Task: estimate the DFT-PBEsol result for Ti2Zr2HfN5 (space group R3m, No. 160) (+2.4% biaxial strain in the (0001) plane, other dimensions held).
Answer: mean NN distance 2.228 Å, minimum first-shell distance around Ti 2.166 Å and distance from Ti to its farthest first-shell neighbor 2.233 Å

Task: estimate the MS2 result for Ni3Pt3FeCo (space group P-4m2, No. 115).
Answer: magnetization M 1.1 Bohr magnetons per atom

Q: What does DFT-PBEsol give for V2C (vanadium hemicarbide) (space group P-3m1, No. 164) (remark: doubtful)?
A: The orientationally averaged unscreened plasma frequency is 2.446 eV, the Drude ħω_p (c-axis component) is 2.527 eV and the c-axis resistivity–mean free path product is 22.45 10⁻¹⁶ Ω m².

In the lab, Ge (diamond cubic, Fd-3m) shows a bulk modulus of 75.8 GPa.
Q: What does DFT-PBEsol give for simple cubic germanium?
A: The B0 is 79 GPa.

Experimentally, unstrained YKS2 (R-3m) has a volume of 25.54 Å³/atom (293 K, diffraction).
Q: What does DFT-r2SCAN give for YKS2 (space group R-3m, No. 166) (+0.5% uniaxial strain along [11-20])?
A: The volume per atom is 26 Å^3/atom.

When unstrained CuAsS (Pnma) is measured, the volume is 19.37 Å³/atom (diffraction).
Task: estimate the DFT (LDA) result for lautite (CuAsS) (-0.5% biaxial strain in the (010) plane).
Answer: volume per atom 18 Å^3/atom

Task: estimate the PBE+U result for SrCo2Ge2O7 (space group Pmn21).
Answer: volume per atom 15 Å^3/atom

Q: What does HSEsol give for Rb2PbSnBr6 (space group P4/m) (at 4 GPa)?
A: The theoretical Eg is 0.8 eV.